Formula	Space group	System	Method	Remark	Result	measured
GaNb4GeC2	P-6m2	-	SG4	-	formation enthalpy -0.65 eV atom⁻¹	-
Pb2SeS	P4/mmm	-	HSE06	-	calculated bandgap 0.68 eV	PbS0.5Se0.5 (alloy, Fm-3m): band gap = 0.33 eV (300 K)
RbFrSe2S2	C2/m	-	SG4	-	formation enthalpy -0.52 eV atom⁻¹	-
In3Se	R-3m	-	PBEsol	-	ab-plane ρ × λ 14.92 10⁻¹⁶ Ω m²; ρλ figure of merit for c-axis transport 12.45 10⁻¹⁶ Ω m²	-
Hg3ZnSe4	I-42m	-	r2SCAN	-	crystallographic density D_x 7.381 g cm⁻³; mean nearest-neighbour (NN) spacing 2.542 angstrom; lattice parameter a 6.052 angstrom; lattice constant c 12.08 angstrom; average distance from the Zn site to its 4 nearest neighbors 2.462 angstrom	-
VTiGe	Pmm2	-	PBEsol	doubtful	intraband plasma frequency ω_p (isotropic average) 3.464 eV	-
NbLi3O4	I-42m	-	HSE06	-	cell volume per atom 11.4 Å3/atom	NbLi3O4 (C2/m): volume = 9.39 Å³/atom (20 K, diffraction)
Al3NP2	Imm2	at 5 GPa	HSE06	-	lattice parameter a 3.537 angstrom; cell parameter along the b axis 10.78 angstrom; lattice constant c 4.963 angstrom; crystallographic density D_x 2.753 g cm⁻³; mean nearest-neighbour (NN) spacing 2.038 angstrom; shortest N–X distance (X in the first shell) 1.883 angstrom	-
Cd3MgSeTe3	R3m	applied [11-20]–[0001] shear of +2.4%	PET-OMat-S (machine-learned potential)	-	E_strained − E_unstrained 0.725 meV atom⁻¹; shearing stress 0.286 GPa	-
ThAg2K2S4	C2/m	[100] axis strained uniaxially by +1.6%	HSE06	-	softest optical mode frequency at q = 0 (negative if unstable) 56.65 1/cm	-
BiPtLaO6	P312	-	LDA	without LO-TO splitting	ω_max(Γ) 661 1/cm	-
RbNaPtF6	P312	-	r2SCAN	doubtful	effective mass of electrons 6.77 m_0	-
Ti3GeTe8	P2	-	MACE-MPA-0 (machine-learned potential)	-	cell volume per atom 27.9 Å3/atom	-
Ag2Ca3Ge	P4/mmm	-	HSE06	-	formation enthalpy -0.36 eV atom⁻¹	-
ZnAu2InBa	I-4m2	-	MACE-MPA-0 (machine-learned potential)	-	B_0 48 GPa	-
Al2InNAs2	Cm	under 8 GPa	r2SCAN	-	lattice parameter a 12.41 angstrom; cell parameter along the b axis 3.647 angstrom; lattice constant c 5.162 angstrom; crystallographic density D_x 5.137 g cm⁻³; mean nearest-neighbour (NN) spacing 2.106 angstrom; shortest N–X distance (X in the first shell) 1.859 angstrom	-
IrCo3Ba2As4	C222	-	PET-OMat-S (machine-learned potential)	-	Hill-averaged shear modulus G_H 33.96 GPa; Hill Young's modulus E_H 87.03 GPa; maximum phonon frequency at Γ (simulation cell) 277.1 1/cm; ν (Hill average) 0.281; polycrystalline longitudinal sound velocity 3.818 km s⁻¹; isotropic aggregate V_S 2.106 km s⁻¹	-
AlTa3C2 MAX phase	-	[0001] axis strained uniaxially by +1.5%	PET-OMAD-S (machine-learned potential)	-	cell volume per atom 13.1 Å3/atom	unstrained AlTa3C2 (P63/mmc): volume = 13.32 Å³/atom (293 K, diffraction)
V4SiSe8	F-43m	-	PET-OMat-S (machine-learned potential)	without LO-TO splitting	ω_max(Γ) 357 1/cm	-
MgBiO3	R-3	-	PBEsol	-	B_0 124 GPa	-
Ti5WN3	P3m1	-	PBEsol	without LO-TO splitting	ω_max(Γ) 644 1/cm	-
ZnCs2Cl4	I4/mmm	-	PBEsol+D3(BJ)	-	B_0 26 GPa	-
TlK2Cl3	Immm	+1.5% (100) biaxial strain, out-of-plane dimension fixed	DSH	-	calculated bandgap 6.64 eV	-
ZnCoZr	Cmcm	under uniaxial strain of +1.6% in the [001] direction, other dimensions fixed	MACE-MPA-0 (machine-learned potential)	-	softest optical mode frequency at q = 0 (negative if unstable) 115.2 1/cm	-
GaAuZr	F-43m	[001] axis strained uniaxially by +1.5%	SevenNet-l3i5 (machine-learned potential)	-	cell volume per atom 21.3 Å3/atom	-
Zn2Be2S3Se	Pm	-	PBEsol	-	formation enthalpy -0.86 eV atom⁻¹	-
InAuLaCa	F-43m	-	PBEsol	without LO-TO splitting	ω_max(Γ) 167 1/cm	-
HfPt3S8	P-3m1	-	LDA	doubtful: the gap is so narrow that the bands may be inverted	hole effective mass (harmonic mean over directions) 1.215 m_0	-
In4SbAs5	Imm2	on the lattice of In4GaAs5	r²SCAN+SOC	doubtful: the gap is so narrow that the bands may be crossed or inverted	calculated bandgap 0.08 eV	-
ZrWGe2Si2	C2/m	-	PET-OMAD-S (machine-learned potential)	-	Hill-averaged shear modulus G_H 96.65 GPa; Hill Young's modulus E_H 237.1 GPa; ν (Hill average) 0.226; polycrystalline longitudinal sound velocity 5.689 km s⁻¹; isotropic aggregate V_S 3.384 km s⁻¹; Debye temperature (elastic) 446.2 K	-
GaInPAs	Pmm2	-	LDA	-	calculated bandgap 0.31 eV	-
Mg6TiO8	Fm-3m	-	r2SCAN	without LO-TO splitting	ω_max(Γ) 671 1/cm	-